Q: What does GGA-PBEsol give for AlInSc₂N₄ (space group Pmmm) ((001) in-plane biaxial strain of +1.5%)?
A: The average electron effective mass is 0.27 m_e.

Task: estimate the GGA-PBEsol result for Al₂Mg₃N₄ (space group C2/c) (under biaxial strain of -2.25% in the (010) plane, other dimensions fixed).
Answer: average distance from each atom to its closest neighbor 1.949 Å, minimum first-shell distance around N 1.839 Å and maximum distance from N to its first-shell neighbors 2.279 Å

In experiments on unstrained CdSiP2 (chalcopyrite, I-42d), the band gap is 2.2 eV (298 K).
Task: estimate the HSEsol result for chalcopyrite CdSiP₂ (lattice fixed to that of CdSiAs₂).
Answer: theoretical band gap E_g 1.88 eV

Q: What does PET-MAD-S 1.6 (machine-learned potential) give for CuPt-ordered GaInAs₂ (space group R3m)?
A: The volume is 25.7 Å³/atom.

Q: What does GGA-PBEsol give for RuTiSi₂ (space group Pmn2₁)?
A: The crystal density is 6.251 g/cc, the average distance from each atom to its closest neighbor is 2.455 Å, the lattice parameter a is 3.829 Å, the b lattice parameter is 5.887 Å, the c-axis lattice parameter is 4.834 Å and the mean bond length between the Ru site and its 7 nearest neighbours is 2.477 Å.

Task: estimate the r²SCAN result for EuSr (space group Cmmm) (remark: doubtful: it includes the strain energy of another functional's geometry).
Answer: formation energy per atom 0.02 eV/atom

Task: estimate the GGA-PBE result for ZnPb2 (space group I4/mcm).
Answer: crystal density 10.04 g/cc, average distance from each atom to its closest neighbor 3.035 Å, lattice parameter a 7.534 Å, c-axis lattice parameter 5.593 Å and mean bond length between the Pb site and its 15 nearest neighbours 3.574 Å

As measured, unstrained SiC (P3m1) has a volume of 10.35 Å³/atom (diffraction).
Q: What does GGA-PBEsol give for 33R-SiC (space group R3m) (-1.5% uniaxial strain along [11-20])?
A: The volume is 10.2 Å³/atom.

Q: What does GGA-PBE give for PdTi₂ (space group I4/mmm) (lattice fixed to that of Hf₂Pd)?
A: The average distance from each atom to its closest neighbor is 2.921 Å and the mean bond length between the Ti site and its 14 nearest neighbours is 3.141 Å.

Task: estimate the WC result for Ni₃Pd₅ (space group Cmm2).
Answer: DOS within ~0.2 eV of E_F 1.645 states/eV per atom, spin polarisation in the vicinity of the Fermi level -75.20 % and largest single-site spin moment (m_max) 0.927 μB

Task: estimate the GGA-PBE result for a sheet of NbSe2.
Answer: lattice parameter a 3.475 Å, average distance from each atom to its closest neighbor 2.616 Å and out-of-plane distance between the outermost atoms 3.357 Å

Task: estimate the MACE-MPA-0 (machine-learned potential) result for Zn3S2Se (space group P3m1) (at 4 GPa).
Answer: volume 20.2 Å³/atom

Task: estimate the SevenNet-0 (machine-learned potential) result for Al₂Tl₂SO₃ (space group R-3m).
Answer: volume 20.0 Å³/atom

Task: estimate the GGA-PBEsol result for Ti₃HfSi₄ (space group Pmc2₁).
Answer: volume 15.1 Å³/atom

Task: estimate the MACE-MPA-0 (machine-learned potential) result for BaCaHfZrO6 (space group Pmmm) (remark: without LO-TO splitting).
Answer: highest Γ-point phonon frequency 779 1/cm

Task: estimate the r²SCAN result for Ti4C3N (space group R-3m).
Answer: DOS within ~0.2 eV of E_F 0.194 states/eV per atom